Computed values

[DFT-PBE] Cd2Hg2S3Se [Pmm2] (remark: doubtful: the gap is so narrow that the bands may be crossed or inverted): calculated E_gap = 0.05 eV
[DFT-HSE06] ordered Mg0.25Cd0.75O [Amm2, no. 38]: calculated E_gap = 1.71 eV
[PW91] rock-salt zirconium monocarbide [Fm-3m, no. 225], (110) slab, 8.3 Å thick film: calculated E_gap = 0.00 eV
[DFT-PBE] La2ScAlO6 [R-3, no. 148], (11-20) slab, 11.1 Å thick film: calculated E_gap = 3.82 eV
[WC] rutile GeO2 [P42/mnm]: calculated E_gap = 1.07 eV [experimental value: band gap 4.68 eV (rutile)]
[DFT-HSE06] BiSbTe3 [P2/m, no. 10]: calculated E_gap = 0.32 eV
[DFT-PBEsol] CoCu4 [C2/m, no. 12], (100) slab, 3.6 Å thick film: calculated E_gap = 0.00 eV
[DFT-HSE06] Al3As2Sb [P3m1], (11-20) surface, 4.1 Å film: calculated E_gap = 2.53 eV
[GW (G0W0@PBE)] ordered Sc0.5Al0.5N [Pmmn, no. 59]: calculated E_gap = 1.97 eV
[HSEsol] ordered GaP0.5Sb0.5, thin film exposing the (11-20) face, around 8 angstroms thick, outermost antimony swapped out for arsenic: calculated E_gap = 1.81 eV
[PBE0] ordered In0.6Ga0.4As [Imm2, no. 44], (100) slab, 8.4 Å thick film: calculated E_gap = 2.26 eV
[r²SCAN+rVV10] LaRu2P2 [I4/mmm, no. 139], (101) slab, 3.8 Å thick film: calculated E_gap = 0.00 eV [experimental value: bulk LaRu2P2 (I4/mmm): band gap 0 eV (a metal, no gap)]
[HSE06@PBE] ordered Ge0.5Si0.5O2 [C2221, no. 20]: calculated E_gap = 6.14 eV
[DFT-HSE06] ScSbSe2Te [R3m, no. 160], isolated sheet, 1 ML: calculated E_gap = 0.96 eV
[DFT-r2SCAN] Ta5NbN6 [P-62m, no. 189]: calculated E_gap = 0.00 eV
[DFT-HSE06] ordered Ga0.5Al0.5N [P3m1, no. 156]: calculated E_gap = 4.22 eV